compound	space group	case	theory	remark	calculated band gap [eV]	observed
PbO (lead(II) oxide)	Cmce	-	rev-vdW-DF2	-	1.69	PbO (α-PbO litharge, tetragonal, P4/nmm): band gap = 1.92 eV
HfZr3O8	P-4m2	uniaxial strain ε = -3% along [110]	HSE06@PBE	-	6.11	-
ScBiMn2O6	R3	uniaxial [0001] strain of +3.6%, laterally clamped	PBE0	-	1.54	-
SnGe2C3	Imm2	-	HSE06@PBE	-	2.09	-
zinc-blende manganese telluride	-	at 3 GPa	DFT-PBEsol	-	0.00	MnTe (zincblende, F-43m): band gap = 3.2 eV (film, metastable, MBE-grown)
Ca3Zn4Sb4	Immm	-	revPBE	-	0.00	-
BiTeBr (bismuth tellurobromide)	Pnma	-	HSE06@PBE	-	1.77	BiTeBr (P3m1): optical gap = 0.55 eV (E parallel to c)
GaAlPSb	I212121	+3.6% shear strain between [100] and [001]	PBE0@PBE	-	1.58	-
In3Ga3N4As2	P3m1	(10-10) plane strained biaxially by +1%	WC	-	0.00	-
TaNb3N4	Pmm2	-1.5% uniaxial strain along [010]	HSE06@PBE	-	0.93	-
Ge2CN4	Aea2	-	DFT-PBEsol	doubtful	3.36	-
Ga3AlPAs3	Cm	(010) plane strained biaxially by +2.4%	DFT-r2SCAN	-	1.03	-
FeAlO3	R32	-	HSE03	-	3.62	-
Sr2ZrSnO6	I4/m	-	revPBE	-	3.88	-
MgZn2PSb	P4mm	-	DFT-PBEsol	-	0.00	-
SnMoS4	P-6m2	-	rev-vdW-DF2	doubtful: the gap is so narrow that the bands may be crossed or inverted	0.05	-
Ti5Nb	Pmmm	-	optB88-vdW	doubtful: it relaxed to a cell whose proportions differ from the given one's by over 8%	0.00	-
InGaPSb	Pmm2	(100) plane strained biaxially by +1.2%	MS2	doubtful: so small a gap may close between the k-points	0.04	-
Mg3CdO4	Pm-3m	(110) plane strained biaxially by +2%	DFT-HSE06	-	2.51	-
CrF3 (chromium(III) fluoride)	R-3c	(0001) plane strained biaxially by +3.6%	DFT-PBEsol	doubtful	0.85	-
HfTiCo3GeSi3	Pm	under +4.5% shear between [010] and [001]	DFT-PBE	-	0.00	-
AlGaO3	R3c	-1% biaxial strain in the (11-20) plane	HSE06@PBE	-	5.80	AlGaO3 (alloy, R-3c): band gap = 6.45 eV (film, XPS energy-loss onset)
Ge3Si2	R-3m	(0001) plane strained biaxially by -2.4%	DFT-PBEsol	doubtful: the gap is so narrow that the bands may be crossed or inverted	0.06	Si0.4Ge0.6 (alloy, amorphous): optical gap = 1.53 eV (film, hydrogenated (about 10 at.% H), E04 gap (absorption 10^4 cm-1), photothermal deflection spectroscopy)
CdMgTe2	P3m1	-0.8% biaxial strain in the (0001) plane	HSE06@PBE	-	2.13	-